DFT (PBE) predicts that VFeB [Pmma] has a lattice constant a of 9.930 Å, a lattice constant b of 2.978 Å and a lattice constant c of 5.794 Å.

r2SCAN meta-GGA predicts that MoPt2Si3 [Pmc2_1] has a lattice constant a of 3.493 Å, a lattice constant b of 9.206 Å, a lattice constant c of 5.500 Å, a density of 10.71 g/cm³ and a mean distance to the nearest neighbour of 2.436 Å. When it is measured, a = 3.484, b = 9.151, c = 5.482 Å (293 K, diffraction, on the paper's own axes).

DFT (PBE) gives Sn3Ge5C2 [Imm2] (biaxially strained by -1.5% in the (001) plane) a lattice constant a of 3.846 Å, a lattice constant b of 3.855 Å, a lattice constant c of 29.05 Å, a density of 5.730 g/cm³, a mean distance to the nearest neighbour of 2.333 Å and a shortest distance from Ge to its first shell of neighbours of 2.170 Å.

DFT (PBEsol) gives In2GaAs3 [I-4m2] a lattice constant a of 4.204 Å, a lattice constant c of 17.88 Å, a density of 5.507 g/cm³, a mean distance to the nearest neighbour of 2.555 Å, a shortest distance from Ga to its first shell of neighbours of 2.493 Å and a longest distance from Ga to its first shell of neighbours of 2.493 Å.

DFT (PBE) gives ZnZr2NiIn [Cmmm] (P = 2.5 GPa) a lattice constant a of 10.19 Å, a lattice constant b of 10.32 Å, a lattice constant c of 3.435 Å, a density of 7.751 g/cm³, a mean distance to the nearest neighbour of 2.621 Å and a shortest distance from Zr to its first shell of neighbours of 2.585 Å.

DFT (PBE) predicts that YTi2Ga2Sb [P4mm] (at 2 GPa) has a lattice constant a of 4.085 Å, a lattice constant c of 7.342 Å, a density of 6.044 g/cm³, a mean distance to the nearest neighbour of 2.757 Å and a mean distance from the Y site to its 5 nearest neighbours of 3.003 Å.

DFT (PBEsol) predicts that Si7C4Ge3 [Imm2] (-2.4% biaxial strain in the (001) plane) has a lattice constant a of 3.110 Å, a lattice constant b of 24.50 Å, a lattice constant c of 4.933 Å, a density of 4.087 g/cm³, a mean distance to the nearest neighbour of 1.992 Å and a shortest distance from C to its first shell of neighbours of 1.888 Å.

DFT (PBEsol) predicts that PtCoO2 [R-3m] (uniaxially strained by +3% along [0001]) has a lattice constant a of 2.782 Å, a lattice constant c of 18.26 Å, a density of 11.64 g/cm³, a mean distance to the nearest neighbour of 1.931 Å, a shortest distance from Pt to its first shell of neighbours of 2.036 Å and a longest distance from Pt to its first shell of neighbours of 2.036 Å. When unstrained PtCoO2 (delafossite, R-3m) is measured, a = 2.82, c = 17.8 Å.

r2SCAN meta-GGA predicts that Pt3PdGe4 [Pm] (+1% uniaxial strain along [010]) has a lattice constant a of 5.742 Å, a lattice constant b of 3.722 Å, a lattice constant c of 6.146 Å, a density of 12.41 g/cm³, a mean distance to the nearest neighbour of 2.485 Å and a shortest distance from Pd to its first shell of neighbours of 2.485 Å.

DFT (PBEsol) gives Mn2SSe [P-6m2] a lattice constant a of 3.514 Å, a lattice constant c of 5.944 Å, a density of 5.771 g/cm³, a mean distance to the nearest neighbour of 2.487 Å, a shortest distance from Se to its first shell of neighbours of 2.574 Å and a longest distance from Se to its first shell of neighbours of 2.574 Å.

r2SCAN meta-GGA gives LaNi2Sn2 [I4/mmm] (at 4 GPa) a lattice constant a of 4.413 Å, a lattice constant c of 10.29 Å, a density of 8.178 g/cm³, a mean distance to the nearest neighbour of 2.668 Å, a shortest distance from Sn to its first shell of neighbours of 2.487 Å and a longest distance from Sn to its first shell of neighbours of 2.487 Å. When LaNi2Sn2 (CeAl2Ga2 type, I4/mmm) at ambient pressure is measured, a = 4.461, c = 10.19 Å.

r2SCAN meta-GGA predicts that NbMo5N6 [C2/m] (uniaxially strained by +1.5% along [001]) has a lattice constant a of 12.45 Å, a lattice constant b of 2.852 Å, a lattice constant c of 7.676 Å, a density of 8.889 g/cm³, a mean distance to the nearest neighbour of 2.167 Å and a shortest distance from Mo to its first shell of neighbours of 2.153 Å.